Simulation summary

Task: estimate the HSEsol result for CsBe(SO4)F (space group P2_13).
Answer: cell volume per atom 15.3 Å³ per atom

Task: estimate the r²SCAN result for Ag3InGeO5 (space group P2_1/m).
Answer: cell volume per atom 13.3 Å³ per atom

Q: What does r²SCAN+U+rVV10 give for TiCF7 (space group P-1)?
A: The cell volume per atom is 13.4 Å³ per atom.

Q: What does r²SCAN give for Ca2MgS3 (space group P-3m1)?
A: The cell volume per atom is 21.1 Å³ per atom.

Task: estimate the r²SCAN result for CoIr (space group P6_3/mmc).
Answer: cell volume per atom 12.9 Å³ per atom

Q: What does r²SCAN+rVV10 give for Sc4MnCo6Si (space group P-3m1)?
A: The cell volume per atom is 14.0 Å³ per atom.

Task: estimate the r²SCAN result for PbHg2F6 (space group P321).
Answer: cell volume per atom 14.3 Å³ per atom

Q: What does r²SCAN give for CaCoCrVSe6 (space group P1)?
A: The cell volume per atom is 21.4 Å³ per atom.

Task: estimate the r²SCAN result for RhTe3 (space group Pnnm).
Answer: cell volume per atom 26.3 Å³ per atom

Q: What does r²SCAN+rVV10 give for Ge3Se7 (space group P-1)?
A: The cell volume per atom is 29.7 Å³ per atom.

Q: What does HSE06 give for ferric oxide (space group Cmc2_1)?
A: The cell volume per atom is 15.9 Å³ per atom.
In experiments on Fe2O3 (R-3c), the volume is 10.06 Å³/atom (diffraction).

Q: What does r²SCAN+U+rVV10 give for AlWO2Cl4 (space group C2/m)?
A: The cell volume per atom is 18.6 Å³ per atom.

Q: What does r²SCAN give for Fe4Ni3PtSi16 (space group I4/mmm)?
A: The cell volume per atom is 13.1 Å³ per atom.

Task: estimate the vdW-DF3-opt2 result for cubic perovskite BaMoO3 (space group Pm-3m).
Answer: cell volume per atom 13.1 Å³ per atom

Q: What does r²SCAN+U give for Mn3Fe9O16 (space group Pm)?
A: The cell volume per atom is 11.0 Å³ per atom.

Task: estimate the r²SCAN+U result for Ti3SiO6 (space group P-1).
Answer: cell volume per atom 11.6 Å³ per atom

Q: What does r²SCAN give for Mg7Cd2Fe21O39N (space group Cm)?
A: The cell volume per atom is 10.9 Å³ per atom.

Task: estimate the GGA-PBEsol result for V6InSn (space group Pm-3).
Answer: cell volume per atom 14.7 Å³ per atom

Task: estimate the r²SCAN result for Nb6NiAl (space group Pm-3).
Answer: cell volume per atom 16.9 Å³ per atom

Q: What does r²SCAN+rVV10 give for RuSnSi2As5 (space group Pca2_1)?
A: The cell volume per atom is 20.5 Å³ per atom.

Task: estimate the r²SCAN result for ScGaAl2O6 (space group Pna2_1).
Answer: cell volume per atom 10.2 Å³ per atom

Q: What does r²SCAN give for Ca4MgNiSi2 (space group I4/mcm)?
A: The cell volume per atom is 22.9 Å³ per atom.

Q: What does r²SCAN give for Sr4Nb5O15 (space group C2/m)?
A: The cell volume per atom is 13.4 Å³ per atom.

Q: What does GGA-PBEsol give for In3B4 (space group P-3m1)?
A: The cell volume per atom is 15.1 Å³ per atom.